First-principles data

Compound; Symmetry; System; lab value; Theory; Remark; Result
Cu₂SnSSe₂; #36; -; -; PET-OMat-S (machine-learned potential); -; softest optical mode frequency at q = 0 (negative if unstable) 39.21 1/cm
Sc4In2O; I4/mmm; -; -; r2SCAN meta-GGA; -; N(E) within ~0.2 eV of E_F 0.470 states/eV per atom
rock salt InAs; -; -; InAs (F-43m): volume 27.79 Å³/atom (diffraction); r2SCAN meta-GGA; -; cell volume per atom 22.9 A^3/atom
ilmenite CdSnO₃; -; point defect Ag(Sn), with 25% silver; -; optB86b-vdW; -; calculated energy separation between the highest filled and lowest empty states 0.118 eV
Fr₂ScInCl₆ (110) surface; #225; 11.6 Å thick film; -; HSE06 hybrid DFT; -; γ_surf 0.12 J/m^2
K3ScH2F4; C2/m; -; -; PET-MAD-S 1.6 (machine-learned potential); -; Θ_D (elastic) 292.0 K
Sn₄SbP₂ (101̄1) surface; #166; 3.5 Å thick film; -; HSE06 hybrid DFT; doubtful: it includes the strain energy of another functional's geometry; γ_surf 0.52 J/m^2
Mg2RuGa; P63/mmc; Ag substituting for Ru, 1 in 8; -; HSE06 hybrid DFT; -; N(E) within ~0.4 eV of E_F 0.451 states/eV per atom
TaCuGe; #62; -; -; GGA-PBEsol; -; "N(E) within ~0.4 eV of E_F 0.240 states/eV per atom; Voigt–Reuss–Hill shear modulus 82.92 GPa; Young's modulus (Voigt–Reuss–Hill average) 217.3 GPa; Poisson's ratio ν_H in the Hill approximation 0.311; longitudinal sound speed in the polycrystalline material 4.971 km s⁻¹; polycrystalline shear wave velocity 2.606 km s⁻¹"
VNiP; #189; point defect O(P) (3-fold site), 1 out of 9; -; AM05; -; N(E) within ~0.4 eV of E_F 0.959 states/eV per atom
cubic perovskite BaMoO₃; -; point defect Nb(Ba), 1 out of 8; -; r2SCAN meta-GGA; doubtful: the cell's symmetry or starting geometry may have kept it from a lower structure; "lattice parameter a 4.019 Å; average nearest-neighbor distance at the 12-coordinate dopant site 2.762 Å; relative change in volume per atom -1.398 %"
HgZn2Te3; P3m1; (11-20) surface, 8.8 Å film; -; GGA-PBEsol; -; γ_surf 0.24 J/m^2
MgIn₁₂Sn₃; #123; neutral point defect V(Sn) (site 1 of 2), 32-site supercell; -; r2SCAN meta-GGA; -; N(E) within ~0.4 eV of E_F 0.422 states/eV per atom
Pd₈CuIn₂; #12; -; -; SevenNet-l3i5 (machine-learned potential); -; cell volume per atom 16.1 A^3/atom
VTe2H; R3m; sheet, 3 layers; -; r2SCAN+D3(BJ); -; energy of cleavage 0.48 J/m^2
Ag₄Al₃; #146; neutral point defect V(Ag) (site 2 of 2), Ag-rich limit, 28-atom supercell; -; HSE06 hybrid DFT; doubtful: it includes the strain energy of another functional's geometry; defect formation energy 0.57 eV
W₃MoC₂; #10; neutral point defect V(W) (site 1 of 3), 36-site supercell; -; GGA-PBEsol; -; N(E) within ~0.4 eV of E_F 0.493 states/eV per atom
GaAlS₃; #62; neutral point defect Liᵢ, vs. pure elements, 40 atoms/cell; -; r2SCAN meta-GGA; -; defect formation energy -0.29 eV
CsIF; I4/mmm; -; -; GGA-PBEsol; -; Θ_D (elastic) 125.9 K
SrLaFeSnO₆; #7; neutral point defect V(Fe), 40-site supercell; -; HISS; not the ground state; "calculated widest band gap in the vicinity of the Fermi level 1.507 eV; calculated energy separation between the highest filled and lowest empty states 1.507 eV; net μ_spin per cell 12 Bohr magnetons; largest single-site spin moment (m_max) 3.611 Bohr magnetons"
V3PO7; R3m; -; -; HSE06 hybrid DFT; -; formation energy from the elements -2.67 eV/atom
CrFe₂Rh (100) surface; #139; 3.6 Å thick film; -; BLYP+SOC; doubtful: it includes the strain energy of another functional's geometry; γ_surf 2.06 J/m^2
MnFeAl; P4/nmm; (110) surface, 7.9 Å film; -; r2SCAN meta-GGA; doubtful: the cell isn't fully relaxed; work function Φ 4.54 eV
SrZn4Si3; P4/mmm; neutral Si-on-Zn antisite, 32-atom cell, from the pure elements; -; HSE06 hybrid DFT; doubtful: it includes the strain energy of another functional's geometry; defect formation energy 0.97 eV
Ti₂Pd₂InBi; #122; -; -; WC; -; calculated minimum direct energy gap 0.401 eV
Ti₅Ni₃Pd₃Al; #44; -; -; GGA-PBEsol; -; cell volume per atom 13.9 A^3/atom
Mg2Cd3S4Se; Imm2; (100) surface, 8.2 Å film; -; r2SCAN+rVV10; -; E_vac − E_CBM 3.86 eV
Sc2InAl3N6; P-3m1; Si substituting for Al (site 2 of 2), 1 in 12; -; HSE06 hybrid DFT; doubtful: it includes the strain energy of another functional's geometry; substitutional energy 2.47 eV
YTaN2; Pnma; -; -; PET-MAD-S 1.6 (machine-learned potential); -; B_0 205 GPa
Mg₃Zn₈Al; #160; -; -; HSE03; -; N(E) within ~0.4 eV of E_F 0.278 states/eV per atom
Mg₂PbS₃; -; film, in (112̄0) orientation,, ~8 Å thick, indexed on the ordered crystal's axes, outermost Pb replaced by Sn; -; GGA-PBEsol; -; "average nearest-neighbor distance ⟨d_NN⟩ 2.494 Å; thickness t measured between outermost atomic centres 6.076 Å; nearest-neighbour separation between a substitutional atom and the host film 2.608 Å"
ZrV₄Ru₅; #123; -; -; GAM; -; N(E) within ~0.2 eV of E_F 1.171 states/eV per atom